Simulation summary

| compound | space group | case | method | remark | result | expt. |
|---|---|---|---|---|---|---|
| rock-salt AgCl | Fm-3m | (001) surface, 16.8 Å film | r2SCAN | - | CBM depth below vacuum 4.22 eV | AgCl (Fm-3m): electron affinity = 3 eV |
| MoN | P63/mmc | (10-10) surface, 5.0 Å film | PBE | - | ⟨d_NN⟩ 2.078 Å; film thickness t from the outermost nuclear positions 3.873 Å; minimum interatomic distance 2.063 Å | - |
| TiNiSi2 (titanium nickel silicide) | P4/mmm | Ti-site Ta, sublattice concentration 1/8 | PBE | - | energy of substitution 0.87 eV | - |
| osbornite (titanium(III) nitride) | - | (001) surface, 4.2 Å thick film | LDA (VWN) | doubtful: it includes the strain energy of another functional's geometry | surface energy γ 1.79 J/m² | - |
| Na2PtC2 (sodium platinum carbide) | P-3m1 | (11-20) surface, 4.5 Å thick film | LDA | - | E_vac − E_VBM 3.13 eV | - |
| cotunnite-type zirconium(IV) oxide (001) | - | 12.9 Å thick film | rigid-ion Morse (force field) | - | surface energy γ 1.59 J/m² | ZrO2 (monoclinic, P21/c): mean surface energy = 1.9 J/m² (surface enthalpy, derived from experimental data) |
| zinc-blende gallium mononitride | F-43m | - | PET-OMat-S+D3(BJ) (machine-learned potential) | - | average volume per atom 11.5 Å³ per atom | GaN (P63mc): volume = 11.52 Å³/atom (diffraction) |
| indium(II) telluride | - | In-site Sn in a sheet, sublattice concentration 1/18 | PBEsol | - | E_vac − E_F 4.19 eV | - |